Computed values

r²SCAN run on YTiH6 (space group Fm-3m) finished: volume = 14.8 A^3/atom
EAM (force field) run on Ag7Cu (space group C2/m) finished: volume = 16.6 A^3/atom
EAM (force field) run on tetragonal Ni₃Pd₄Mo (space group I4/mmm), P = 6 GPa finished: volume = 13.4 A^3/atom
rev-vdW-DF2 run on VSnPtS6 (space group P3m1) finished: volume = 19.7 A^3/atom
MACE-MPA-0 (machine-learned potential) run on trigonal CrRbS₂O₈ (space group P3̄) finished: volume = 14.8 A^3/atom
GGA-PBEsol run on Ti5Te4 (space group I4/m), at 1 GPa finished: volume = 20.3 A^3/atom; vs experiment: Ti5Te4 (I4/m) at ambient pressure: volume = 21.65 Å³/atom (diffraction)
MACE-MPA-0 (machine-learned potential) run on Ba2SnTe3 (space group C2/c), -1.5% biaxial strain in the (001) plane finished: volume = 40.5 A^3/atom
DFT-LDA run on hexagonal Co₅Pt (space group P6̄2m) finished: volume = 11.0 A^3/atom
TM run on ε-tungsten hemicarbide finished: volume = 12.4 A^3/atom
GFN1-xTB (tight binding) run on monoclinic In₄N₃P (space group Cm), under biaxial strain of +1.6% in the (001) plane finished: volume = 19.9 A^3/atom
GGA-PBEsol run on monoclinic CuSr₂Sb₂O₈ (space group C2/m) finished: volume = 17.0 A^3/atom
SevenNet-0+D3(BJ) (machine-learned potential) run on orthorhombic Sn₂CdMgO₄ (space group Pmm2) finished: volume = 16.5 A^3/atom
SevenNet-0 (machine-learned potential) run on orthorhombic Pt₆MnIn₅ (space group Immm) (remark: doubtful: it relaxed to a cell whose proportions differ from the given one's by over 8%) finished: volume = 17.6 A^3/atom
rev-vdW-DF2 run on trigonal V₂ZrSe₄Te₂ (space group P3m1), magnetic ordering: ferromagnetic finished: volume = 23.1 A^3/atom
HSE run on tetragonal Cu₃Ti₂ (space group P4/nmm) finished: volume = 13.7 A^3/atom; vs experiment: volume = 13.67 Å³/atom (diffraction)
PET-MAD-S 1.6 (machine-learned potential) run on cubic mercury(II) telluride (space group F4̄3m) finished: volume = 35.6 A^3/atom; vs experiment: volume = 33.70 Å³/atom (diffraction)